Benchmark for Ba2V2O7 (P-1)

Static dielectric constant
- calculated, DFT-r2SCAN: 10.2
- calculated, r2SCANh: 10
- calculated, DFT-HSE06: 10.9
- experiment: 7 (ceramic, microwave frequency)
- experiment: 10.1 (polycrystal, microwave dielectric measurement)

Band gap
- calculated, r2SCAN+U: 3.95 eV
- calculated, r2SCANh: 4.90 eV
- calculated, DFT-r2SCAN: 3.92 eV
- calculated, DD-RSH-CAM with spin-orbit coupling: 7.21 eV
- calculated, G0W0 with spin-orbit coupling: 6.05 eV
- calculated, an optimally tuned hybrid with spin-orbit coupling: 6.04 eV
- calculated, DFT-HSE06: 5.15 eV
- experiment: 3.09 eV (powder, UV-visible absorption edge)